Compound; Symmetry; Case; Functional; Remark; Result; observed
TiIr2NbO8; Cmmm, no. 65; -; rSCAN; -; electronic density of states near the Fermi level (within about 0.4 eV) 0.278 states/eV per atom; -
NaLaTi2O6; P4/mmm, no. 123; +5.4% shear strain between [100] and [001]; r2SCAN; -; calculated VBM–CBM gap 2.32 eV; -
SnC5Si2; P3m1, no. 156; -; PW91; -; calculated VBM–CBM gap 0.00 eV; -
KLiBi2O6; R32, no. 155; -; PBEsol; doubtful: the gap is so narrow that the bands may be inverted; direction-averaged hole mass m_h (harmonic mean) 3.050 m0; -
LaScO3; P3m1, no. 156; -; MACE-MPA-0 (machine-learned potential); -; V/N 14.0 Å³ per atom; LaScO3 (Pnma): volume = 13.31 Å³/atom (diffraction)
wurtzite AlSb; P63mc; on the lattice of GaSb; PBE; doubtful; "C11 92.82 GPa; C12 34.00 GPa; Poisson's ratio from the Hill-averaged bulk and shear moduli 0.263; v_L (polycrystal) 4.637 km s⁻¹"; unstrained AlSb (F-43m): Poisson's ratio = 0.26 (polycrystal, 298 K), longitudinal speed of sound = 4.91 km/s
NbWTi2O8; Immm, no. 71; +4.5% uniaxial strain along [100], other dimensions held; r2SCAN; -; "average nearest-neighbor distance ⟨d_NN⟩ 2.008 Å; d_min(Ti–first shell) 2.000 Å; maximum distance from Ti to its first-shell neighbors 2.031 Å"; -
ZrSe2; P42/nmc, no. 137; -; PBEsol; -; V/N 23.2 Å³ per atom; -
h-BN; P63/mmc; +1.5% biaxial strain in the (0001) plane; GFN1-xTB (tight binding); -; "strain energy 13.34 meV atom⁻¹; average of the two in-plane principal stresses (tension taken as positive) 15.02 GPa"; -
BaSrHf2O6; P4/mmm, no. 123; +1.5% biaxial strain in the (001) plane, other dimensions held; PBEsol; -; calculated minimum direct band gap 3.762 eV; -
CoPd; P63/mmc, no. 194; -; PBE; -; magnetic moment 1.10 μ_B/atom; CoPd (phase not stated): saturation moment per atom = 1.16 μB
Mg3Cd3Zn2O8; Pmm2, no. 25; +1.5% biaxial strain in the (001) plane; PBE; -; V/N 11.6 Å³ per atom; -
YNbFe4; F-43m, no. 216; -; r2SCAN; doubtful: it includes the strain energy of another functional's geometry; ΔH_f 0.08 eV atom⁻¹; -
Cu12Sn2SiGe; Fmm2, no. 42; -; MACE-MPA-0 (machine-learned potential); -; V/N 13.5 Å³ per atom; -
In2AlP2Sb; Imm2, no. 44; -1% uniaxial strain along [001]; PBEsol; -; calculated VBM–CBM gap 0.33 eV; -
ScBN2; I41/amd, no. 141; at 5 GPa; RPBE; doubtful: it includes the strain energy of another functional's geometry; enthalpy relative to the P3m1 phase -87.95 meV atom⁻¹; -
RuOCl2; -; sheet, +1% biaxial strain in its plane; PBE; without LO-TO splitting; maximum zone-center phonon frequency (no LO-TO splitting) 723 cm⁻¹; -
LaAu; Pm-3m, no. 221; -; PBEsol; -; V/N 25.6 Å³ per atom; -
MgPb2S2Se; P3m1, no. 156; -; LDA; -; direction-averaged hole mass m_h (harmonic mean) 0.628 m0; -
VSeTe; P-6m2, no. 187; P-6m2 order with 30% unlike pairs; PBE+D3(BJ); -; magnetic moment 0.27 μ_B/atom; -
Hf3Si3N8; R3, no. 146; -; r2SCAN; -; m_e* 0.91 m0; -
Y2Sc5N7; R-3m; -; LDA; -; V/N 11.7 Å³ per atom; -
face-centered cubic Pt; -; -; rev-vdW-DF2; -; V/N 15.5 Å³ per atom; volume = 15.09 Å³/atom (diffraction)
ordered Mg0.5Zn0.5O; P3m1, no. 156; +3% shear strain between [1-100] and [11-20]; MACE-MPA-0 (machine-learned potential); -; "strain energy 1.511 meV atom⁻¹; τ 1.313 GPa"; -
CO2; I-4m2, no. 119; -; PBEsol+D3(BJ); -; direction-averaged hole mass m_h (harmonic mean) 2.086 m0; -
HfSi5C6; P3m1; -; GFN1-xTB (tight binding); -; calculated minimum direct band gap 1.382 eV; -
LiFeS2O8; C2/m, no. 12; -; PBEsol; -; ΔH_f -1.56 eV atom⁻¹; -
ScRuZn2; Fm-3m, no. 225; -; r2SCAN+SOC; -; "electronic density of states near the Fermi level (within about 0.2 eV) 0.967 states/eV per atom; average band velocity magnitude at E_F 3.700 10⁵ m/s"; -
Cs2Pb2Cl3Br3; P-4m2, no. 115; -; PBE; -; m_e* 0.25 m0; -
Ba2ScTaO6; Pmm2, no. 25; -1% biaxial strain in the (010) plane; B3LYP; -; calculated VBM–CBM gap 2.71 eV; unstrained Ba2ScTaO6 (Fm-3m): band gap = 4.66 eV (powder, diffuse reflectance)
Ta2MoVC4; C2/m, no. 12; -1% biaxial strain in the (001) plane; PBE; -; "electronic density of states near the Fermi level (within about 0.2 eV) 0.356 states/eV per atom; strain energy 4.416 meV atom⁻¹; average of the two in-plane principal stresses (tension taken as positive) -7.094 GPa"; -
Y2LuScO6; P3m1, no. 156; P3m1 order with 20% unlike pairs; SevenNet-l3i5 (machine-learned potential); -; V/N 13.0 Å³ per atom; -